Computed values

ordered Mo0.5W0.5S2 (space group P-6m2), +0.8% (0001) biaxial strain | GLLB-SC | electron band mass: 0.66 mₑ
FeBiO3 (space group R3c) | GGA-PBEsol (remark: not the ground state) | atomic volume: 12 Å^3/atom; vs measured: volume 12.46 Å³/atom (298 K, diffraction)
ordered Si0.5Sn0.5 (space group Fmmm) | GGA-PBEsol | atomic volume: 28 Å^3/atom
TiNbAlC (space group P-6m2), P-6m2 ordered phase, 0% dissimilar pairs | SCAN (remark: doubtful: it includes the strain energy of another functional's geometry) | ΔH_f: -0.7 eV per atom
PtPdSi (space group Amm2), +1.6% (001) biaxial strain | LAK | density of electronic states g(E) within roughly 0.2 eV on either side of the Fermi level: 0.208 states/eV per atom
strontium aluminum tantalate (space group P4/mmm), -0.75% (110) biaxial strain | GGA-PBEsol (remark: doubtful) | electron band mass: 0.40 mₑ
monoclinic elemental selenium (space group P2_1/c), -1% (001) biaxial strain | r²SCAN+D3(BJ) | atomic volume: 30 Å^3/atom; vs measured: unstrained Se (P21/c): volume 29.25 Å³/atom (150 K, diffraction)
PtCoSi2 (space group Pmc2_1), +2.4% [100] uniaxial strain | GGA-PBE | lattice parameter along the a axis: 3.477 Å | b-axis lattice constant: 5.912 Å | c-axis length: 5.282 Å | density: 9.488 g cm⁻³ | average nearest-neighbor distance ⟨d_NN⟩: 2.310 Å | shortest Co–neighbor distance in the first coordination shell: 2.275 Å
NaVO2 (space group C2/m), +2.4% (100) biaxial strain | r²SCAN+rVV10 | net magnetization: 0.0 Bohr magnetons per atom
Ti2ReMoS8 (space group P3m1) | PBE+D3(BJ) | lattice parameter along the a axis: 3.235 Å | c-axis length: 23.41 Å | density: 4.965 g cm⁻³ | average nearest-neighbor distance ⟨d_NN⟩: 2.405 Å
ordered Ga0.5Al0.5N (space group P3m1), -1% (0001) biaxial strain | GGA-PBE | atomic volume: 11 Å^3/atom
ordered MgS0.5Te0.5 (space group P3m1), (11-20) in-plane biaxial strain of +2%, no out-of-plane cell relaxation | GGA-PBEsol | lowest optical phonon frequency at Γ (imaginary shown as negative): 62.38 cm⁻¹
ordered In0.5Ga0.5Te, 2D form | PBEsol+D3 (remark: doubtful) | electron affinity χ: 3.8 eV
scandium orthotantalate (space group P2_1) | LAK | calculated band gap E_g: 3.8 eV
Sn2Ge3Te5 (space group C2/m), +1.5% biaxial strain in the (001) plane | GGA-PBEsol | longest Ge–X distance (X = first-shell neighbor): 3.046 Å | relative change in the (001) interplanar spacing: -0.878 %
AuGaPAs (space group R3m) | PET-MAD-S 1.6 (machine-learned potential) | ΔH_f: -0.1 eV per atom
yttrium monotelluride (space group P-6m2) | GGA-PBE | atomic volume: 30 Å^3/atom; vs measured: YTe (Fm-3m): volume 28.30 Å³/atom (diffraction)
NbAgSi2 (space group P4/nmm), on the lattice of ZrAgSi2 | GGA-PBE | density of electronic states g(E) within roughly 0.2 eV on either side of the Fermi level: 0.267 states/eV per atom
ordered Sc0.6In0.4N (space group I4/mmm) | GGA-PBEsol | ΔH_f: -1.2 eV per atom
NaLuCo2F8 (space group I422) | PBE+U | atomic volume: 12 Å^3/atom
Ba2ZrSi2O8 (space group P4bm), +3% (001) biaxial strain | GGA-PBE | lattice parameter along the a axis: 9.107 Å | c-axis length: 5.094 Å | density: 4.323 g cm⁻³ | average nearest-neighbor distance ⟨d_NN⟩: 1.851 Å | shortest Si–neighbor distance in the first coordination shell: 1.606 Å | longest Si–X distance (X = first-shell neighbor): 1.702 Å
ScPb2TaO6 (space group P4/mmm) | LAK (remark: doubtful) | electron band mass: 0.49 mₑ
Ti3NiSi4 (space group Pmm2), at 4 GPa | GGA-PBE | density of electronic states g(E) within roughly 0.2 eV on either side of the Fermi level: 0.563 states/eV per atom
NbRu (space group P4/mmm), +1% uniaxial strain along [110] | GGA-PBE | atomic volume: 16 Å^3/atom; vs measured: unstrained NbRu (P4/mmm): volume 15.21 Å³/atom (diffraction)
AlBN2 (space group Pmma) | rev-vdW-DF2 | longest N–X distance (X = first-shell neighbor): 1.544 Å
Co2Ni3Cu2 (space group Cm), +1.6% [001] uniaxial strain | r²SCAN | calculated band gap E_g: 0.0 eV
PdAuSn8 (space group C222), +0.75% (001) biaxial strain | GGA-PBE (remark: doubtful) | density of electronic states g(E) within roughly 0.2 eV on either side of the Fermi level: 0.430 states/eV per atom
TiMoN2 (space group P-3m1) | PBE+SOC (remark: doubtful) | density of electronic states g(E) within roughly 0.2 eV on either side of the Fermi level: 0.268 states/eV per atom | average electron speed at the Fermi level: 3.400 10⁵ m/s
Ag3CuNi2Sn2 (space group P-4m2), -0.8% [100] uniaxial strain | SevenNet-l3i5 (machine-learned potential) | energy relative to the unstrained structure: 0.178 meV atom⁻¹ | uniaxial normal stress (compression negative): -0.436 GPa
InGaPAs (space group P-4m2), +1.5% biaxial strain in the (001) plane | GFN1-xTB (tight binding) (remark: without LO-TO splitting) | ω_max(Γ): 343 cm⁻¹
Fe2Co3Ni3 (space group P4mm), -0.75% [110] uniaxial strain | GGA-PBEsol | mean transverse strain ε_trans: 0.214 %
WMoO6 (space group P4/mmm) | vdW-DF-cx | atomic volume: 14 Å^3/atom